Calculated properties

- Li16Nb2N8O (R-3, rhombohedral): DFT (PBE) formation energy -0.9 eV/atom
- CuAu-ordered InGaSb2 (P-4m2, tetragonal), neutral In vacancy, 32-atom cell: HSE03 theoretical electronic gap between occupied and empty levels 0.000 eV, M_tot per cell 3 μ_B, largest single-site spin moment (m_max) 0.195 μ_B
- hcp Ag (P63/mmc, hexagonal): DFT-LDA atomic volume 16 Å³/atom; vs expt.: volume 17.81 Å³/atom (diffraction)
- GaAlSb2 (010) (Cm, monoclinic), 11.0 Å film: r2SCAN meta-GGA (remark: doubtful: it includes the strain energy of another functional's geometry) surface energy 0.4 J m⁻²
- Ti3TaSi8 (Cm, monoclinic), Hf-for-Ti substitution (site 1 of 2), 1 in 6: DFT (PBEsol) energy of substitution 0.1 eV
- Li2GeTeO6 (R3, rhombohedral): rSCAN (remark: doubtful: it includes the strain energy of another functional's geometry) formation energy -1.8 eV/atom
- GaAlN2 (Cm, monoclinic), neutral Ga antisite on the Al site (site 2 of 3), 36-atom cell, from the pure elements: SevenNet-l3i5+D3(BJ) (machine-learned potential) energy of formation 1.9 eV
- HfZrSe4 (100) (I-4m2, tetragonal), 10.5 Å film: DFT (PBE) electron affinity 5.2 eV
- TaTi3Si4 (Pmmm, orthorhombic): r2SCAN meta-GGA D(E) averaged from about 0.4 eV below to about 0.4 eV above EF 0.551 states/eV per atom
- RhCuAl4 (100) (I422, tetragonal), 12.0 Å film: DFT (PBE) D(E) averaged from about 0.2 eV below to about 0.2 eV above EF 0.428 states/eV per atom
- Ru, (0001) film, about 9 Å thick, with Pd for the outermost Ru: r2SCAN meta-GGA D(E) averaged from about 0.2 eV below to about 0.2 eV above EF 1.049 states/eV per atom
- BN (P-6m2, hexagonal): PW91 theoretical direct band gap 4.426 eV; vs expt.: BN (hexagonal (layered), P63/mmc): smallest direct gap 6.42 eV (film, 300 K, photocurrent excitation spectroscopy)